mBEEF run on Ti2TaAlIr4Pt8 (Fmm2) finished: density of states within about 0.4 eV of the Fermi level = 0.457 states/eV per atom
DFT (PBEsol) run on As3 In1 Ti4 (P6_3/mmc) finished: density of states within about 0.4 eV of the Fermi level = 0.616 states/eV per atom
DFT (r2SCAN) run on LaCoInGaBi (P-1), Pmmm order finished: density of states within about 0.4 eV of the Fermi level = 0.588 states/eV per atom
r2SCAN+SOC run on ferberite (FeWO4) (P2/c) finished: density of states within about 0.4 eV of the Fermi level = 0.413 states/eV per atom, largest spin moment on one atom = 3.711 μB, largest orbital moment on one atom, in size = 0.073 μB [experiment: ordered moment = 4.75 μB (for Fe, at 30 K, by neutron diffraction, on a powder)]
TM run on Cr3 Hf2 N7 Ti2 (R3m) finished: density of states within about 0.4 eV of the Fermi level = 0.283 states/eV per atom, spin polarisation near the Fermi level = -39.64 %, largest spin moment on one atom = 2.242 μB
LDA+SOC run on Mo3 Se8 Ta1 (P-6m2) finished: density of states within about 0.4 eV of the Fermi level = 0.205 states/eV per atom
hybrid DFT (HSE06) run on Mo1 Nb1 Pt2 Si6 W1 (P1), P1 order with 100% unlike pairs (remark: doubtful: the average over energy may be far from the value at the Fermi level itself, and can even change the other way) finished: density of states within about 0.4 eV of the Fermi level = 0.354 states/eV per atom
AM05 run on TiRu6Si5 (Cmmm), +1% uniaxial strain along [010] finished: density of states within about 0.4 eV of the Fermi level = 0.207 states/eV per atom
DFT (r2SCAN) run on Ba3 O4 Pt1 (R-3c) finished: density of states within about 0.4 eV of the Fermi level = 0.672 states/eV per atom
DFT-LDA run on Hf1 S5 Te3 V3 (P3m1) finished: density of states within about 0.4 eV of the Fermi level = 0.702 states/eV per atom, spin polarisation near the Fermi level = -13.53 %, largest spin moment on one atom = 0.740 μB
hybrid DFT (HSE06) run on Ga5B3N7As (P3m1) finished: density of states within about 0.4 eV of the Fermi level = 0.053 states/eV per atom
TASK run on Ga2 Ru8 Ta1 Zr5 (P2/m) finished: density of states within about 0.4 eV of the Fermi level = 0.259 states/eV per atom